Computed values

formula & space group & system & functional & volume per atom [Å3/atom] & experimental value \\
\hline
AgCuSe$_{4}$Y$_{2}$ & Pm, #6 & +2.4% isotropic strain within the (001) plane & DFT-PBEsol & 24.3 & - \\
Li$_{4}$LuSc$_{3}$Te$_{8}$ & C2/m, #12 & - & DFT-PBEsol & 25.1 & - \\
PdSi & P63/mmc & at 3 GPa & revTPSS & 15.1 & PdSi (Pnma) at ambient pressure: volume 14.65 Å³/atom (diffraction) \\
C8H20Cl4Se2Sn & P21/c & at 0.5 GPa & r²SCAN+D3(BJ)-ATM & 11.3 & C8H20Cl4Se2Sn (P21/c) at ambient pressure: volume 11.92 Å³/atom (120 K, diffraction) \\
In$_{4}$Sc & P2$_{1}$/m, #11 & - & DFT-PBEsol & 22.8 & - \\
BaO$_{8}$Se$_{2}$Tl$_{2}$ & R-3m, #166 & - & SevenNet-0 (machine-learned potential) & 18.5 & - \\
As$_{4}$In$_{7}$PSb$_{2}$ & R3m, #160 & +1.5% isotropic strain within the (10-10) plane & PET-OMat-S (machine-learned potential) & 31.7 & - \\
CaO$_{6}$Sn$_{2}$Sr & P4/mmm, #123 & - & PBEsol+D3 & 13.0 & - \\
Cd$_{2}$HgMgS$_{4}$ & P3m1, #156 & - & TM & 24.7 & - \\
La$_{5}$P$_{4}$Sb & C2/m, #12 & +0.5% isotropic strain within the (001) plane & DFT-PBEsol & 28.1 & - \\
S$_{2}$SeTeTi$_{2}$ & Cm, #8 & - & r²SCAN+rVV10 & 22.3 & - \\
Ge$_{8}$Ir$_{6}$MoW & R3, #146 & at 4 gigapascals & DFT-r2SCAN & 15.1 & - \\